Simulation summary

- Cu2AlBSe4 (space group I-4), (100) surface, 8.1 Å film: DFT-HSE06 (remark: doubtful: the cells may differ in a second way, such as a distortion that only some of them made, so their differences needn't come from the stated change) calculated band gap 2.23 eV
- cesium indium bromide CsInBr$_3$ (space group P$\bar{1}$), I$_{\mathrm{Br}}$ (site 1 of 3), 1 in every 18 substituted: DFT-PBEsol lattice constant a 6.109 Å, lattice constant b 7.992 Å, lattice constant c 9.296 Å, mean distance from the doped site to its nearest neighbour 2.770 Å, change in volume per atom 1.263 %
- Pd5AgSi (space group P4/mmm), Cd substituting for Ag, 1 in 4: DFT-r2SCAN substitution energy -1.01 eV
- Rh2AgSi (space group P4/mmm), (110) surface, 8.1 Å film: DFT-r2SCAN surface energy 1.71 J/m2
- barium silver gold sulfide BaAgAuS$_2$ (space group C2/m), V$_{\mathrm{Ag}}$[0], calculated in a cell of 30 atoms: DFT-r2SCAN mean outward shift of the defect site's first shell of neighbours -0.011 Å, largest shift of a host atom 0.210 Å
- Ga4P3Sb (space group P1), As substituting for Sb, 1 in 4: SCAN0 calculated widest gap near the Fermi level 2.047 eV, calculated gap between filled and empty levels 2.047 eV
- intermetallic SrMgHfPt$_2$ (space group I$\bar{4}$m2): r2SCAN+SOC density of states within about 0.2 eV of the Fermi level 0.557 states/eV per atom
- Zr$_5$N$_5$O$_2$ (space group C2/m), N$_{\mathrm{i}}$[0], calculated in a cell of 36 atoms: DFT-HSE06 density of states within about 0.4 eV of the Fermi level 0.074 states/eV per atom
- orthorhombic YInO$_3$(0 0 1) slab, t$_{film}$ = 8.2 Å: DFT-PBEsol ionization energy 5.96 eV
- LiSbS(0 1 0) slab (space group P2$_1$/m), t$_{film}$ = 10.9 Å: PET-MAD-S 1.6 (machine-learned potential) (remark: doubtful: the cells may differ in a second way, such as a distortion that only some of them made, so their differences needn't come from the stated change) surface energy 0.45 J/m2
- intermetallic MgAg$_6$Bi (space group P$\bar{6}$m2), In$_{\mathrm{Mg}}$, 1 in every 6 substituted: r2SCAN+SOC density of states within about 0.4 eV of the Fermi level 0.307 states/eV per atom
- Co9B2Si4 (space group I-42m), neutral Si vacancy, 30-atom cell: DFT-PBEsol density of states within about 0.4 eV of the Fermi level 0.958 states/eV per atom, spin polarisation near the Fermi level -20.83 %, net spin moment of the cell 7.706 μB, largest spin moment on one atom 0.906 μB
- SrMgZn2F8 (space group Cmmm), (100) surface, 10.1 Å film: DFT-HSE06 surface energy 0.56 J/m2
- AgAu3Sn4Sb4 (space group P-43m): optB88-vdW volume 27.4 Å³/atom
- HfZrGa6 (space group P4/mmm): BLYP density of states within about 0.4 eV of the Fermi level 0.404 states/eV per atom
- Fe10Si, (100) film, about 10 Å thick: BLYP work function 3.81 eV
- tungsten vanadium selenide WV$_3$Se$_8$ (space group Cm): r2SCAN+D3(BJ) mean spacing of the layers 6.323 Å
- intermetallic Mg$_3$ZrPt$_2$(1 1 0) slab (space group Pmc2$_1$), t$_{film}$ = 11.2 Å: DFT-PBEsol surface energy 1.51 J/m2
- nickel antimonide NiSb$_2$ (space group Pa$\bar{3}$), (0 0 1) facet, t$_{film}$ = 6.2 Å: DFT-HSE06 (remark: doubtful) work function 4.60 eV
- yttrium copper antimonide YCuSb$_2$ (space group P4/nmm), (1 0 0) facet, t$_{film}$ = 10.6 Å: DFT-r2SCAN density of states within about 0.2 eV of the Fermi level 0.348 states/eV per atom
- HgF2 (space group Fm-3m), (110) surface, 21.5 Å film: DFT-HSE06 calculated band gap 2.78 eV
- ordered In$_{0.25}$Ga$_{0.75}$Se (space group Cm): HSE06+D3 calculated band gap 1.66 eV
- intermetallic Y$_4$RuIr (space group C2/c), V$_{\mathrm{Y}}$[0] (12-fold site), 24 atoms per supercell, pure elements as reference: DFT (LDA) (remark: doubtful: it includes the strain energy of another functional's geometry) defect formation energy 2.88 eV
- Ca$_3$SiO (space group Imma), Cd$_{\mathrm{Ca}}$ (11-fold site), 1 in every 18 substituted: CAM-B3LYP calculated widest gap near the Fermi level 2.567 eV, calculated gap between filled and empty levels 2.567 eV; vs lab value: undoped Ca3SiO (Imma): band gap 0.87 eV (powder, diffuse reflectance)